O2 Sn1 (C2), -2% isotropic strain within the (001) plane / PET-OMAD-S (machine-learned potential) / volume per atom 26.1 Å³ per atom; vs experiment: unstrained O2 Sn1 (P42/mnm): volume 11.92 Å³/atom (diffraction)